crystal, symmetry, system, functional, result, experimental value
monoclinic KO3Cl, -, -, GGA-PBEsol, lowest Γ-point phonon frequency excluding acoustic modes (imaginary reported as negative) 52.80 cm-1; mean high-frequency relative permittivity 2.314; directionally averaged long-wavelength refractive index 1.521, "refractive index 1.409 (monoclinic, at 589 nm, lower of two listed indices)"
GeS2, P4_2/nmc, -, LDA, ΔEf -0.39 eV per atom, "GeS2 (P21/c): formation enthalpy -125 kJ/mol (at 298 K, by fluorine bomb calorimetry)"
InAlSe3 (indium aluminum selenide), R-3, same cell size and shape as InAlS3, GGA-PBEsol, average distance from each atom to its closest neighbor 2.430 Å; average distance from the Se site to its 4 nearest neighbors 2.533 Å, -
cubic SrZrO3, -, -, MACE-MPA-0 (machine-learned potential), ΔEf -3.35 eV per atom, "SrZrO3 (Pnma): formation enthalpy -1778.2 kJ/mol, or -3.686 eV/atom (298 K)"